{"compound": "CrN", "space_group": "P63/mmc", "system": "(10-11) surface, ending in Cr over CrN and, on the other side, ending in CrN over N", "method": "r2SCAN", "averaged surface energy E_surf [J/m2]": 2.07, "mean tensile surface stress τ (in-plane average) [N/m]": 1.5}
{"compound": "carbon", "space_group": "Fd-3m", "system": "complex of a N substitutional and interstitial C", "method": "r2SCAN", "binding energy for (N_C–C_i) (q = +1) formed from N_C (q = +1) + C_i (q = 0) (energy cost of separating the pair) [eV]": 2.78, "binding energy for (N_C–C_i) (q = 0) formed from N_C (q = 0) + C_i (q = 0) (energy cost of separating the pair) [eV]": 5.35, "binding energy for (N_C–C_i) (q = -1) formed from N_C (q = 0) + C_i (q = -1) (energy cost of separating the pair) [eV]": 5.52}
{"compound": "La2Al2I", "space_group": "P6_3/mmc", "system": "(10-10) slab, terminated by a half-occupied layer of La over Al2I", "method": "r2SCAN+rVV10", "surface formation energy [J/m2]": 1.2}
{"compound": "ScAl3C3", "space_group": "P63/mmc", "system": "Mg on Al's site, site 4f at 1/3 2/3 0.63, in the growth that favours it most", "method": "r2SCAN with HSE06 band edges", "formation energy with the Fermi level at midgap [eV]": 0.67}
{"compound": "LiMgAsO4", "space_group": "Pnma", "system": "(010) surface, ending in half a plane of Li over O, from the bulk band edges", "method": "r2SCAN", "valence band maximum below the vacuum level [eV]": 7.4}
{"compound": "EuSi6", "space_group": "Cmcm", "system": "(001) slab, terminated by a half-occupied layer of Eu over Si", "method": "r2SCAN", "work function φ [eV]": 3.4}
{"compound": "brannerite-type zinc metavanadate", "space_group": "C2/m", "system": "Zn vacancy, in the growth limit that most favours this defect", "method": "r2SCAN with HSE06 band edges", "formation energy in the +4 charge state with the Fermi level at the valence band maximum [eV]": -0.71, "formation energy in the +3 charge state with the Fermi level at the valence band maximum [eV]": -0.31, "formation energy in the +2 charge state with the Fermi level at the valence band maximum [eV]": 0.49, "formation energy in the 0 charge state with the Fermi level at the valence band maximum [eV]": 4.00, "formation energy in the -2 charge state with the Fermi level at the valence band maximum [eV]": 5.96}
{"compound": "anticotunnite magnesium silicide", "method": "r2SCAN", "ΔHf [eV per atom]": -0.1, "experiment": "Mg2Si (Fm-3m): formation enthalpy = -67 kJ/mol"}
{"compound": "Zn2AlO2N", "space_group": "Cmc2_1", "system": "C replacing O", "method": "HSE06", "remark": "further charges may be stable", "(4+/3+) transition level above the valence band [eV]": 1.12, "(4+/3+) transition level below the conduction band [eV]": 2.20, "(3+/0) transition level above the valence band [eV]": 1.50, "(3+/0) transition level below the conduction band [eV]": 1.81, "(0/1-) acceptor level above the valence band [eV]": 2.15, "(0/1-) acceptor level below the conduction band [eV]": 1.16}
{"compound": "MgMnGa4Se8", "space_group": "P-4", "system": "(102) surface, ending in Se over MgGa2Se3, from the bulk band edges", "method": "r2SCAN+rVV10", "E_vac − E_CBM [eV]": 4.1}
{"compound": "wurtzite indium phosphide", "system": "Si replacing P", "method": "r2SCAN+rVV10 with HSE06 band edges", "(0/1-) acceptor level above the valence band [eV]": 0.09, "(0/1-) acceptor level below the conduction band [eV]": 1.39, "experiment": "InP (F-43m): defect level above the valence band = 31 meV, or 0.031 eV (for Si, acceptor, approximate, deduced from luminescence)"}
{"compound": "MgZn3Se4", "space_group": "I-42m", "system": "interstitial Se, in the growth that favours it most", "method": "r2SCAN with HSE06 band edges", "formation energy in the +2 charge state with the Fermi level at the valence band maximum [eV]": 1.29, "formation energy in the +1 charge state with the Fermi level at the valence band maximum [eV]": 1.49, "formation energy in the 0 charge state with the Fermi level at the valence band maximum [eV]": 1.88, "formation energy in the -1 charge state with the Fermi level at the valence band maximum [eV]": 5.02, "formation energy in the -2 charge state with the Fermi level at the valence band maximum [eV]": 7.68}
{"compound": "YP5", "space_group": "P21/m", "system": "P and Y on each other's sites, charge: 0", "method": "r2SCAN", "remark": "ends as another defect, in which an exchanged atom lies far from the site that it was given", "formation energy of a close antisite pair [eV]": 2.85}
{"compound": "chalcopyrite BeSiP2", "system": "P antisite on the Si site", "method": "r2SCAN with HSE06 band edges", "unpaired electron count at charge +1": 0.00, "unpaired electron count at charge 0": 1}
{"compound": "sarcopside-type nickel phosphate", "space_group": "P2_1/c", "system": "(O_P + P_O) defect complex, charge: 0", "method": "r2SCAN+U", "remark": "ends as another defect, in which an exchanged atom lies far from the site that it was given", "formation energy of a close antisite pair [eV]": 11.99}
{"compound": "La3BO3N2", "space_group": "Pnma", "system": "(101) slab, terminated by LaN over O, from the bulk band edges", "method": "HSE06", "valence band maximum below the vacuum level [eV]": 3.9}